DFT results

pyrite-type OsS2 (Pa-3), on the r2SCAN structure by HSE06 → calculated VBM–CBM gap 0.78 eV [experiment: optical gap 2.0 eV (300 K, direct)]
Sr<sub>4</sub>V<sub>2</sub>O<sub>4</sub>(Se<sub>2</sub>O<sub>5</sub>)(SeO<sub>3</sub>)<sub>4</sub> (Fdd2), on the r2SCAN structure by DD-r2SCANH with spin-orbit coupling → calculated VBM–CBM gap 5.48 eV [experiment: band gap 2.66 eV (powder, UV-vis diffuse reflectance)]
spinel cadmium chromium sulfide (Fd-3m) by HSEsol → calculated VBM–CBM gap 1.79 eV [experiment: optical gap 1.6 eV (spinel, 300 K, approximate)]
BaMn2As2 (I4/mmm), on the r2SCAN structure by G₀W₀@r2SCAN+U with spin-orbit coupling → calculated VBM–CBM gap 0.96 eV [experiment: band gap 0.86 eV (single crystal, infrared transmission)]